First-principles data

At the PET-OMat-S (machine-learned potential) level, CaMnO3 (I4/mcm) (remark: without LO-TO splitting) shows a top optical phonon of 669 cm-1.
According to GGA-PBE, half-Heusler MgAuSn has a volume of 23.0 Å³/atom. Measurements on it find a volume of 21.95 Å³/atom (diffraction).
According to PET-OMAD-S (machine-learned potential), Ti2CSi (Pmmn) has an energy of formation of -0.65 eV/atom.
According to GFN1-xTB (tight binding), GeSi4C5 (Cm) (remark: without LO-TO splitting) has a top optical phonon of 743 cm-1.
At the GGA-PBE level, HfVO4 (P21/c) shows a net moment of 0.17 μB/atom.
According to DFT-LDA, Ga2Te3 (Cc) has a computed band gap of 0.50 eV. When Ga2Te3 (F-43m) is measured, the band gap is 1.1 eV (298 K).
At the GGA-PBEsol level, a freestanding sheet of BiSbSe2Te shows an ionization energy of 5.67 eV.
According to PET-OMAD-S (machine-learned potential), InNaO (P4/mmm) (-2.4% biaxial strain in the (001) plane) has an energy relative to the unstrained cell of 6.463 meV/atom and a mean in-plane stress, positive in tension of -2.679 GPa.
At the GGA-PBEsol level, MgTiO3 (Pm-3m) shows a lowest optical phonon at the zone centre (negative if imaginary) of -248.9 cm⁻¹, a mean electronic relative permittivity of 6.431, a long-wavelength refractive index (mean over directions) of 2.536 and a birefringence (extraordinary less ordinary index) of 0.000. When MgTiO3 (geikielite (hexagonal), R-3) is measured, the refractive index is 2.19 (mean index).
According to DFT-LDA, a freestanding sheet of WS2 (both in-plane lattice constants changed by +2.4%) has an electron affinity of 4.38 eV.
At the PBE+D3(BJ) level, Al4PAs3 (Cm) shows an energy of formation of -0.45 eV/atom.
At the DFT-LDA level, Ta2Ag (P-3m1) shows a volume of 17.0 Å³/atom.